DFT results

Within HSE06, lead niobate (#60) is found to have a static permittivity of 36.3. Experiment gives PbNb2O6 (Amm2) a static permittivity of 225 (piezoelectric ceramic).

Li₂FeRhO₄ (#74) was studied in r2SCAN+U, where its density equals 5.32 g/cm³ and its energy above competing phases equals 3 meV/atom.

Within r2SCAN+rVV10, Li2BaGeTe4 (I-42m) is found to have a volume of 31.7 Å³/atom.

TiMoTeSeS₂ (#164) (temperature: 300, bands: hse06, doping: 20) was studied in Boltzmann transport at a constant relaxation time (r2SCAN's bands fitted to HSE06's, with spin-orbit coupling), where its Seebeck coefficient with 10²⁰ electrons per cm³ at 300 K from the bands alone equals -170 μV/K, its conductivity mass with 10²⁰ electrons per cm³ at 300 K equals 0.78 mₑ, its complexity factor with 10²⁰ electrons per cm³ at 300 K equals 3.3, its peak power factor with electrons at 300 K for 10 fs equals 11.2 μW/(cm K²), its peak power factor with electrons at 300 K for 10 fs along the best axis equals 16.9 μW/(cm K²) and its ratio of the best axis's peak power factor with electrons at 300 K to the worst axis's at that doping equals 1000.

Ba₃LaSb₃ (#161) was studied in HSE06, where its calculated band gap equals 1.07 eV.

Within r2SCAN+rVV10, triberyllium diphosphide (#51) is found to have a net moment of 0.00 μB/atom.

indium monobismuthide (#187) was studied in r2SCAN+rVV10, where its bulk modulus equals 48 GPa.

MnV₅O₁₂ (#13) was studied in r2SCAN+U, where its calculated band gap equals 0.52 eV.

ZnPt₄S₅ (#119) was studied in r2SCAN, where its bulk modulus equals 126 GPa.

strontium metatantalate (#162) was studied in HSEsol, where its energy of formation equals -3.17 eV/atom.

the V₂BeSi₃(101) surface (#20) was studied in r2SCAN, where its surface energy equals 2.12 J/m2.

TaSbO₄ (#14) was studied in HSE06, where its calculated least direct gap equals 4.41 eV, its calculated band gap with spin-orbit coupling equals 4.23 eV, its density equals 7.02 g/cm³ and its energy above competing phases equals 38 meV/atom. Experiment gives TaSbO4 (stibiotantalite, Pna21) a density of 7.5 g/cm³ (single crystal, specific gravity). Experiment gives TaSbO4 (Pna21) a band gap of 3.7 eV (powder, diffuse reflectance).

Within Boltzmann transport at a constant relaxation time (r2SCAN's bands fitted to HSE06's, with spin-orbit coupling), tungsten silicide (#66) is found to have a Seebeck coefficient without doping at 600 K of -36 μV/K, a conductivity mass with 10²⁰ electrons per cm³ at 600 K of 0.29 mₑ, a Seebeck coefficient with 10²⁰ electrons per cm³ at 600 K from the bands alone of -50 μV/K, a conductivity mass with 10²⁰ holes per cm³ at 600 K of 0.36 mₑ, a Seebeck coefficient with 10²⁰ holes per cm³ at 600 K from the bands alone of -1 μV/K and a complexity factor with 10²⁰ electrons per cm³ at 600 K of 3.2.

Li₄UO₂N₂ (#229) was studied in HSE06, where its calculated band gap equals 1.78 eV.

AgCu₂TaSe₄ (#111) was studied in HSE06, where its calculated band gap equals 2.37 eV.

Within r2SCAN+U, Mn₄Ti₃Ge₅O₂₀ (#2) is found to have a largest atomic moment of 4.19 μB, a magnetisation of 0.00 T and a lead of parallel spins over the best other order of -2 meV per magnetic atom.

Within r2SCAN+rVV10, germanium(IV) bromide (#215) is found to have a net moment of 0.00 μB/atom.

BaInO (#47) was studied in r2SCAN, where its density equals 6.35 g/cm³, its energy above competing phases equals 68 meV/atom, its cohesive energy equals 4.22 eV/atom and its states at Fermi level equals 0.15 per eV per atom.

Pd₃USe₄ (#223) was studied in r2SCAN, where its mean linear thermal expansion at 300 K in the full quasi-harmonic approximation by r2SCAN equals 7.8 10⁻⁶/K, its share of the positive part of the expansion at 300 K that modes with a negative Grüneisen parameter cancel, by r2SCAN equals 14 % and its estimated high-temperature thermal pressure coefficient by r2SCAN equals 2.14 MPa/K.

Within HSE06, La₃YO₆ (#206) is found to have an energy of formation of -3.56 eV/atom.

Within r2SCAN, CoHfTe (#216) is found to have a bulk modulus of 135 GPa.

the Na₂InAlSn₄(301) surface (#4) was studied in r2SCAN+rVV10, where its surface energy equals 0.68 J/m2.

CsPuO₄ (#14) (temperature: 300) was studied in Boltzmann equation in PET-OMat, on a structure that the potential relaxed and DFT didn't, where its mean width of the phonons, as a share of their frequency, at 300 K by the Boltzmann equation in a learned potential equals 4.23 %, its share of the lattice thermal conductivity that is tunnelling between modes at 300 K by the Boltzmann equation in a learned potential equals 24.00 %, its share of the heat-carrying phonons' scattering that is by four-phonon collisions at 300 K by the Boltzmann equation in a learned potential equals 19.5 % and its free path beyond which half of the heat is carried at 300 K by the Boltzmann equation in a learned potential equals 1.9 nm.

W2N (P63/mmc) was studied in the bands' velocities (r2SCAN, with PBEsol's spin-orbit correction), where its plasma energy in r2SCAN, with any correction for spin-orbit coupling equals 4.81 eV.

Within the bands' velocities (r2SCAN, with PBEsol's spin-orbit correction), Ti₂TlC MAX phase (spin-orbit: if heavy) is found to have a plasma energy in r2SCAN, with any correction for spin-orbit coupling of 3.46 eV.

KNiF₅ (#19) was studied in r2SCAN, where its density equals 3.47 g/cm³, its energy above competing phases equals -29 meV/atom and its cohesive energy equals 3.61 eV/atom.

the Mo₂TcSi(210) surface (#131) was studied in r2SCAN, where its surface energy equals 2.61 J/m2.

Ag₂SiTe₃ (#9) (temperature: 600, bands: hse06, carriers: electrons, doping: 19) was studied in strained cells' levels (r2SCAN, without spin-orbit coupling), where its electrons' deformation potential equals 5.2 eV.

the silver tetrathiophosphate(010) surface (#31) was studied in r2SCAN+rVV10, where its surface energy equals 0.32 J/m2.

Within r2SCAN, AgCd₂InSb₄ (#7) is found to have a volume of 29.0 Å³/atom.

Within HSE06, MgNb₂O₄ (#58) is found to have a calculated least direct gap of 2.28 eV, a calculated band gap with spin-orbit coupling of 2.18 eV, a density of 5.89 g/cm³ and an energy above competing phases of -8 meV/atom.

Within r2SCAN+rVV10, Ba₂RuC₁₈H₁₈Cl₆ (#2) is found to have a volume of 11.2 Å³/atom.